Simulation summary

formula & symmetry & system & observed & theory & remark & maximum zone-center phonon frequency (no LO-TO splitting) [cm-1] \\
\hline
rhombohedral ScCuO$_{2}$ & - & uniaxial strain ∥ [1$\bar{1}$00]: -2.4% & - & PBEsol & without LO-TO splitting & 696 \\
zinc-blende BP & F-43m & -2.4% uniaxial strain along [001] & unstrained BP (zinc blende, F-43m): highest zone-centre phonon 794 cm⁻¹ (300 K, Raman scattering) & GFN1-xTB (tight binding) & without LO-TO splitting & 794 \\
InAl$_{4}$P$_{5}$ & No. 119 & - & - & HSE06 & without LO-TO splitting & 478 \\
Cu$_{2}$CdPbS$_{2}$Se$_{2}$ & No. 5 & +1.2% shear, axes [010] and [100] & - & r²SCAN & without LO-TO splitting & 280 \\
ScGa$_{4}$AlN$_{6}$ & No. 156 & - & - & r²SCAN & without LO-TO splitting & 781 \\
Ag2Ga2STe3 & C2 & - & - & HSE06 & without LO-TO splitting & 318 \\
Si$_{7}$C & No. 25 & at the lattice parameters of Ge$_{7}$C & - & SevenNet-0 (machine-learned potential) & doubtful: it relaxed to a cell whose proportions differ from the given one's by over 8%; without LO-TO splitting & 566 \\
ZrTiOSe & P-6m2 & - & - & MACE-MPA-0 (machine-learned potential) & without LO-TO splitting & 361 \\
RbNaZnS$_{2}$ & No. 15 & - & - & PET-OMat-S+D3(BJ) (machine-learned potential) & without LO-TO splitting & 333 \\
CdSiTeO$_{6}$ & No. 149 & - & - & SevenNet-l3i5 (machine-learned potential) & without LO-TO splitting & 703 \\
SrPdO$_{3}$ & No. 12 & (010)-plane biaxial strain: +1% & - & r²SCAN & without LO-TO splitting & 614 \\
Sn$_{5}$Si$_{2}$C & No. 156 & - & - & GFN1-xTB (tight binding) & without LO-TO splitting & 811 \\